Calculated properties

ditantalum silicide (Ta2Si) [P6_3/mmc, no. 194] was studied in DFT-LDA, where its volume equals 15.6 Å³/atom.
GaIn3PAs3 [Amm2, no. 38] was studied in PET-OMat-S (machine-learned potential), where its volume equals 27.4 Å³/atom.
Within MACE-MPA-0 (machine-learned potential), Ag4TeSe [P4mm, no. 99] is found to have a volume of 27.9 Å³/atom.
Within r²SCAN, orthorhombic zinc germanium nitride [Pna2_1, no. 33] is found to have a volume of 11.3 Å³/atom. When it is measured, the volume is 11.40 Å³/atom (diffraction).
Within vdW-DF2, SnNbS4 [C2/m, no. 12] is found to have a volume of 24.5 Å³/atom.
calcium hexafluorotitanate (CaTiF6) [Fm-3m, no. 225] was studied in HSE, where its volume equals 17.6 Å³/atom. As measured, CaTiF6 (R-3m) has a volume of 16.99 Å³/atom (diffraction).
RhCu [P4/nmm] was studied in PET-OMAD-S (machine-learned potential), where its volume equals 12.6 Å³/atom.
In3AlSbP3 [Pmm2] was studied in rev-vdW-DF2, where its volume equals 27.2 Å³/atom.
BiPtZr6Sb [P-6, no. 174] was studied in GGA-PBEsol, where its volume equals 21.7 Å³/atom.
Within PBEsol+D3(BJ), GaSnAgF6 [P3, no. 143] (biaxially strained by +1.5% in the (0001) plane) (remark: doubtful: this method may have relaxed the cell to another structure than the given one) is found to have a volume of 12.6 Å³/atom.
Within r²SCAN, GaAl3GeAs2Se [Cm, no. 8] is found to have a volume of 23.3 Å³/atom.
2-manganese tetraphosphide (biaxially strained by +1% in the (010) plane) was studied in MACE-MPA-0+D3(BJ) (machine-learned potential), where its volume equals 14.0 Å³/atom. As measured, unstrained MnP4 (P-1) has a volume of 14.61 Å³/atom (diffraction).
YAgMgCa [F-43m, no. 216] (+1.2% axial strain in the [110] direction) was studied in PET-OMat-S (machine-learned potential), where its volume equals 26.5 Å³/atom.
HfZnN2 [I-42d, no. 122] (biaxially strained by +2.4% in the (001) plane) was studied in GGA-PBEsol, where its volume equals 13.5 Å³/atom.
In3BPSb3 [R3m, no. 160] was studied in GGA-PBEsol, where its volume equals 27.9 Å³/atom.
Within r²SCAN, Al4Si4AsP3 [Cm, no. 8] is found to have a volume of 20.9 Å³/atom.
Within OFR2, SiC [C2/m] (-1.2% uniaxial strain along [100]) is found to have a volume of 10.8 Å³/atom. In the lab, unstrained SiC (R3m) shows a volume of 10.36 Å³/atom (diffraction).
Within PET-OMAD-S+D3(BJ) (machine-learned potential), Ca2CuO2I [R-3m] is found to have a volume of 19.3 Å³/atom.
AgPtPdS3 [C2/m, no. 12] was studied in r2SCAN+SOC, where its volume equals 18.6 Å³/atom.
Within MACE-MPA-0 (machine-learned potential), monocalcium aluminate (CaAl2O4) [P6_322, no. 182] is found to have a volume of 13.8 Å³/atom. When CaAl2O4 (P21/c) is measured, the volume is 12.73 Å³/atom (diffraction).
Within PET-OMAD-S (machine-learned potential), GaMg3La4 [R-3m, no. 166] is found to have a volume of 28.6 Å³/atom.
TaMoGa [I4mm] was studied in r²SCAN, where its volume equals 16.2 Å³/atom.
BaTaP2 [R-3m] was studied in OFR2, where its volume equals 21.9 Å³/atom.
Within N12, InBaP [P3m1, no. 156] is found to have a volume of 30.3 Å³/atom.